{"compound": "W3Mo4", "space_group": "Fmmm", "system": "-1.6% biaxial strain in the (001) plane", "method": "EAM (force field)", "strain-induced change in total energy [meV/atom]": 13.30, "half-trace of the in-plane stress tensor (compression negative) [GPa]": -8.700}
{"compound": "Mo1 N2 V1", "space_group": "P3m1, No. 156", "system": "(0001) in-plane biaxial strain of -1.5%", "method": "revPBE", "mean density of states in a window of roughly ±0.2 eV centred on EF [states/eV per atom]": 0.380}
{"compound": "Pb2MoO5", "space_group": "C2/m", "system": "+3% uniaxial strain along [100]", "method": "DFT-PBEsol", "unit-cell edge length a [Å]": 14.55, "lattice constant b [Å]": 5.716, "lattice parameter c [Å]": 7.314, "theoretical density [g/cm3]": 7.061, "mean nearest-neighbour (NN) spacing [Å]": 1.969, "minimum first-shell distance around O [Å]": 1.765, "experiment": "Pb2MoO5 (C2/m): a = 14.222, b = 5.785, c = 7.326 Å (single crystal, single-crystal X-ray diffraction, on the paper's own axes); unstrained Pb2MoO5 (C2/m): density = 7.1 g/cm³ (single crystal)"}
{"compound": "Al1 Ga3 Sb4", "space_group": "P3m1, No. 156", "method": "PBE+D3(BJ)", "V/N [Å3/atom]": 29}
{"compound": "Nb5O12", "space_group": "C2", "method": "MACE-MPA-0 (machine-learned potential)", "remark": "doubtful: it relaxed to a cell whose proportions differ from the given one's by over 8%", "formation energy [eV atom⁻¹]": -2.6}
{"compound": "B3 ZnO", "system": "+1.6% uniaxial deformation along [111]", "method": "HSE06@PBE", "calculated lowest direct band-gap energy E_dir [eV]": 2.318, "experiment": "unstrained ZnO (zinc blende, F-43m): band gap = 3.27 eV"}
{"compound": "CrB-type YbSi", "space_group": "Cmcm", "method": "optB88-vdW", "remark": "doubtful: it includes the strain energy of another functional's geometry", "formation energy [eV atom⁻¹]": -0.6, "experiment": "formation enthalpy = -102.2 kJ/mol (298 K, Knudsen effusion mass spectrometry and weight loss)"}
{"compound": "K1 Li1 Se1", "space_group": "P4/nmm, No. 129", "system": "uniaxially strained by +1.6% along [100], zero transverse strain", "method": "r2SCAN+D3(BJ)", "frequency of the lowest Γ-point optical mode (negative values denote imaginary frequencies) [cm-1]": 92.67, "one-third of the trace of the high-frequency dielectric tensor": 3.716, "directionally averaged long-wavelength refractive index": 1.928}